According to DFT-LDA, hexagonal NbSi2(10-11) has a specific surface energy of 2.24 J m⁻².

According to r²SCAN, for its lowest face, HfTi3N4 in Cmmm, orthorhombic has a surface energy γ of 1.50 J m⁻² and an electron work function of 2.51 eV.

At the r2SCAN meta-GGA level, Y8MnNi8Bi7 in F-43m, cubic shows a formation energy of -0.64 eV/atom.

At the r²SCAN+rVV10 level, MnP-type IrSi(010) shows a work function φ of 4.99 eV. When IrSi (Pnma) is measured, the work function is 5.08 eV (photoemission in UHV).

According to r2SCAN meta-GGA, CsPrS2 in R-3m has a hole polaron level depth (ε_pol − E_VBM) of 0.55 eV and a self-trapped hole (STH) binding energy of 0.12 eV.

At the r2SCAN meta-GGA level, Na2CuTaSe4 in C2/c, monoclinic shows a ρ of 4.66 g/cm3, a signed distance to the hull of all other phases (positive above) of 31 meV/atom and a cohesive energy of 3.98 eV/atom.

According to HSE06 hybrid DFT, RbNd2CuS4 in Cmcm, orthorhombic (remark: 4f levels left out) has a calculated energy band gap of 1.79 eV.

According to r²SCAN+rVV10, O_i in VTe4 in P4/mcc, tetragonal has an E_b of one added O atom of 1.12 eV, a volume change on inserting one O atom of 3.0 Å³ and a difference in total cell magnetic moment (with minus without one interstitial O atom) of 0.00 μB.

At the r2SCAN meta-GGA level, LaZr4N5 in I4/m, tetragonal shows a bulk modulus B of 220 GPa.

According to HSE06 hybrid DFT, In17GaAl6O36 in P1 has a calculated band-gap energy (incl. SOC) of 3.36 eV.

At the r2SCAN meta-GGA level, the (001) surface of SrYScTe4 in P2/m shows a specific surface energy of 0.44 J m⁻².

According to r2SCAN meta-GGA, Cd24Zn7CrO32 in Cm, monoclinic has a ρ of 6.40 g/cm3, a signed distance to the hull of all other phases (positive above) of 74 meV/atom, a cohesive energy of 3.34 eV/atom and a density of states at the Fermi level of 0.05 per eV per atom.

According to r2SCAN meta-GGA, Al4SiC4 in P63mc has a formation energy of -0.09 eV/atom.

At the r2SCAN meta-GGA level, Pd7InGe2 in I4/mmm, tetragonal shows a formation energy of -0.51 eV/atom.

According to r2SCAN meta-GGA, CoP3 in Im-3 has a formation energy of -0.50 eV/atom. Experiment gives it a formation enthalpy of -65 kcal/mol (298 K).

According to r²SCAN+rVV10, CsMgI3 in P63/mmc has a ρ of 4.45 g/cm3, a signed distance to the hull of all other phases (positive above) of -16 meV/atom and a cohesive energy of 2.85 eV/atom.